Computed values

HfSnC2 [No. 8], [010]–[001] shear strain: +4.5% / HSE06@PBE / calculated minimum vertical band gap: 2.728 eV
FePt [No. 221] / WC (remark: not the ground state; without LO-TO splitting) / highest optical phonon frequency at Γ: 167 cm^-1
GeTi2SnO6 [No. 123] / revPBE (remark: doubtful: it includes the strain energy of another functional's geometry) / E_f: -1.98 eV per atom
Zr2Mo2InTe8 [No. 44], (001) biaxial strain, ε = +1% / LAK / maximum local spin moment: 0.336 μ_B
LiPdCu [No. 74] / DFT-LDA (remark: doubtful: it includes the strain energy of another functional's geometry) / E_f: -0.16 eV per atom
beta-BiI, (001) biaxial strain, ε = +4.5% / r2SCAN+rVV10 / m_e*: 0.17 m0 [expt.: BiI (C2/m): electron mass = 0.15 m_e (2.6e+18 carriers per cm³, in the basal plane, Shubnikov-de Haas cyclotron mass)]
thortveitite-type Mg2As2O7 / revPBE+D3(BJ) / E_f: -1.60 eV per atom
AlInGa4N6 [Cm], +1.5% shear strain between [100] and [010] / DFT (PBE) / mean nearest-neighbour (NN) spacing: 1.953 Å / shortest center-to-vertex distance in the Al coordination polyhedron: 1.900 Å / longest Al–neighbour distance in the first coordination sphere: 1.935 Å
ZnSiN2 [No. 156], (0001) biaxial strain, ε = +0.75% / MACE-MPA-0 (machine-learned potential) / V/N: 11.0 Å³/atom
CaMgF4 [Cmmm], +2.4% uniaxial strain along [100] / DFT (PBE) / energy relative to the unstrained structure: 2.621 meV atom⁻¹ / uniaxial stress σ (positive in tension): 2.955 GPa
NASICON-type CaTi4P6O24, uniaxial strain ε = +0.75% along [0001] / DFT (PBEsol) / V/N: 13.0 Å³/atom
WMo2Si6 [No. 21], uniaxial strain ε = +0.8% along [010] / DFT (PBEsol) / calculated band gap: 0.00 eV